Calculated properties

compound & space group & system & theory & remark & result & experimental value \\
\hline
N$_3$TaTi$_2$ & P6$_3$mc & - & r2SCAN meta-GGA & - & ρ 7.121 g/cm^3; average nearest-neighbor distance ⟨d$_{NN}$⟩ 1.928 Å; lattice parameter along the a axis 3.220 Å; lattice parameter c 16.56 Å; average distance from the Ti site to its 4 nearest neighbors 1.951 Å & - \\
IrMnRu$_2$V$_2$ & I4/mmm & - & DFT (PBEsol) & not the ground state & bulk elastic modulus 251 GPa & - \\
CoPtRh$_2$ & I$\bar{4}$m2 & - & MS0 & - & V/N 13.3 Å3/atom & - \\
AlGaO$_6$Zn$_3$ & R3m & - & rev-vdW-DF2 & - & V/N 11.1 Å3/atom & - \\
Ca2Ga2S5 & P-3m1 & - & HSE06+D3 & - & ρ 3.080 g/cm^3; average nearest-neighbor distance ⟨d$_{NN}$⟩ 2.416 Å; lattice parameter along the a axis 3.844 Å; lattice parameter c 16.00 Å; average distance from the Ca site to its 6 nearest neighbors 2.760 Å & - \\
PdPtTi$_6$ & Pm$\bar{3}$ & biaxial ε$_∥$ = +2.25%, (110) plane & DFT-LDA & - & V/N 15.3 Å3/atom & - \\
Ba$_2$F$_2$GeTe$_2$ & P$\bar{4}$m2 & - & PBEsol+SOC & - & softest optical mode frequency at q = 0 (negative if unstable) 35.67 cm^-1 & - \\
TaWV2S8 & Pmm2 & - & HSEsol & - & net magnetic moment μ 0.24 μB per atom & - \\
CdSTe$_3$Zn$_3$ & R3m & - & MS0 & - & electron band mass 0.11 m₀ & - \\
B$_3$N$_2$P & I$\bar{4}$m2 & at 3 GPa & DFT (PBEsol) & - & softest optical mode frequency at q = 0 (negative if unstable) 349.4 cm^-1 & - \\
CdScZnZr & I4/mmm & - & HSE06 hybrid DFT & - & softest optical mode frequency at q = 0 (negative if unstable) 88.96 cm^-1 & - \\
CaS$_4$Sr$_3$ & P4/mmm & - & DFT (PBEsol) & - & softest optical mode frequency at q = 0 (negative if unstable) 62.91 cm^-1; average high-frequency dielectric constant 4.936; polarization-averaged long-wavelength refractive index 2.222; optical anisotropy Δn (n$_e$ − n$_o$) 0.002 & - \\
Ag$_2$BaMgO$_8$V$_2$ & P$\bar{3}$ & ε = +2.25% along [1$\bar{1}$00], all other strain components zero & HSE12s & - & calculated minimum vertical band gap 4.992 eV; strain energy 3.118 meV atom⁻¹; longitudinal stress in uniaxial tension (+) or compression (−) 3.196 GPa & - \\
BaGe$_6$Ir$_2$Sr & Amm2 & - & optPBE-vdW & - & calculated E$_{gap}$ 0.00 eV & - \\
AsGeNa & P6$_3$mc & same cell size and shape as NaGeP & HSE06 hybrid DFT & - & calculated E$_{gap}$ 1.05 eV & - \\
Al$_3$Ir$_2$NiTi$_3$ & P$\bar{6}$2m & biaxial ε$_∥$ = +1.5%, (0001) plane & DFT (PBEsol) & - & V/N 14.7 Å3/atom & - \\
CdLu$_3$N & Pm$\bar{3}$m & - & DFT (PBEsol) & - & DOS within ~0.2 eV of E$_F$ 0.843 states/eV per atom; G$_H$ 72.04 GPa; isotropic Young's modulus in the Voigt–Reuss–Hill (VRH) scheme 173.8 GPa; C$_{11}$ 195.7 GPa; C$_{12}$ 50.23 GPa; C$_{44}$ 71.58 GPa & - \\
Au$_2$GaSr & R$\bar{3}$m & - & HSE06 hybrid DFT & - & DOS within ~0.2 eV of E$_F$ 0.401 states/eV per atom; Fermi velocity averaged over the Fermi surface 10.26 10⁵ m/s & - \\
AgTiZr$_4$ & P4/mmm & - & DFT (PBEsol) & - & DOS within ~0.2 eV of E$_F$ 1.144 states/eV per atom; G$_H$ 35.97 GPa; isotropic Young's modulus in the Voigt–Reuss–Hill (VRH) scheme 96.83 GPa; C$_{11}$ 153.7 GPa; C$_{12}$ 58.44 GPa; C$_{13}$ 96.08 GPa & - \\
Ba$_2$LaSe$_6$Ta & R$\bar{3}$ & - & evGW@r²SCAN & - & calculated minimum vertical band gap 1.745 eV & - \\
AsGa$_5$P$_4$ & Imm2 & same cell size and shape as Al$_5$P$_4$As & HSE06 hybrid DFT & - & calculated E$_{gap}$ 2.17 eV & unstrained AsGa5P4 (alloy, F-43m): band gap 2.2 eV (300 K) \\
AlSiTi$_6$ & P$\bar{6}$m2 & - & PET-OMat-S (machine-learned potential) & - & formation enthalpy -0.37 eV per atom & - \\
Ga$_4$GeNi$_4$Si & C2/m & - & SevenNet-0 (machine-learned potential) & - & bulk elastic modulus 134 GPa & - \\
Ag$_3$Ba$_2$In & Cm & - & PET-OMat-S (machine-learned potential) & - & G$_H$ 10.14 GPa; isotropic Young's modulus in the Voigt–Reuss–Hill (VRH) scheme 27.25 GPa; ν (Hill average) 0.344; polycrystalline longitudinal sound velocity 2.557 km s⁻¹; transverse acoustic velocity v$_T$ in polycrystalline form 1.248 km s⁻¹; Debye characteristic temperature from elastic data 133.8 K & - \\